Within PBEsol, Al1 Ge3 Ni4 (space group Im-3m) is found to have a cell volume per atom of 12.2 Å3/atom. Within r2SCAN, Cu4 Mg1 P2 (space group P4_2/mnm) (under biaxial strain of -2.4% in the (001) plane, other dimensions fixed) is found to have a DOS within ~0.4 eV of EF of 0.133 states/eV per atom, a strain energy of 13.54 meV atom⁻¹ and a direction-averaged in-plane stress σip (positive for tension) of -7.100 GPa. Ge2 O7 Sc1 Y1 (space group C2) was studied in r2SCAN (remark: without LO-TO splitting), where its highest optical phonon frequency at Γ equals 914 cm^-1. In experiments on AgGaS2 (I-42d), the band gap is 2.65 eV. tetragonal AgGaS2 was studied in HSE06, where its theoretical energy band gap equals 2.28 eV. As4 In5 Sb1 (space group R3m) (P = 1.5 GPa) was studied in r2SCAN, where its volumetric strain equals -2.591 %. Within TPSSh, Ca6SnO8 (space group Fm-3m) (at 3 GPa) is found to have a theoretical direct gap Eg,dir of 4.564 eV. Bi2 O6 Pb1 Sn1 (space group R3) was studied in PBEsol, where its hole effective mass (harmonic mean over directions) equals 1.348 m0. Within SevenNet-l3i5 (machine-learned potential), Hf3 Ir1 Ru2 (space group P4/mmm) is found to have a bulk modulus of 214 GPa. Within LDA, C4 Si1 Ta1 Ti2 (space group P3m1) (remark: doubtful: it includes the strain energy of another functional's geometry) is found to have a formation energy per atom of -0.05 eV atom⁻¹. Ca4Cu3AuGa2 (space group Cm) (+2% biaxial strain in the (001) plane) was studied in rev-vdW-DF2, where its DOS within ~0.2 eV of EF equals 0.532 states/eV per atom. C1 Ge7 (space group Pm) was studied in HSE12s, where its min. optical phonon freq. at Γ (imag. as negative) equals 58.15 cm^-1. Within PBEsol, ZrPtZn (space group P-62m) (on the lattice of ZrPtAl) is found to have a min. optical phonon freq. at Γ (imag. as negative) of 85.05 cm^-1. Within DD-PBE0, CsRb3TeHI (space group Imm2) is found to have a theoretical direct gap Eg,dir of 3.901 eV. RhNiCuAl3 (space group P4mm) was studied in optB88-vdW, where its DOS within ~0.2 eV of EF equals 0.316 states/eV per atom. YCo2Si2 (space group I4/mmm) was studied in PBEsol+DMFT, where its maximum long-time d-shell magnetic moment in the paramagnetic phase equals 0.144 Bohr magnetons, its max. instantaneous d moment equals 1.374 Bohr magnetons and its quasi-particle mass in units of the bare band mass equals 1.250. Within PET-OMat-S (machine-learned potential), Ge2 Pt1 (space group Pnnm) is found to have a min. optical phonon freq. at Γ (imag. as negative) of 62.62 cm^-1.